Calculated properties

Task: estimate the PET-OMat-S (machine-learned potential) result for NbN (Fm-3m) (at 7.5 GPa).
Answer: average volume per atom 10.8 A^3/atom
When NbN (Fm-3m) at ambient pressure is measured, the volume is 10.50 Å³/atom (diffraction).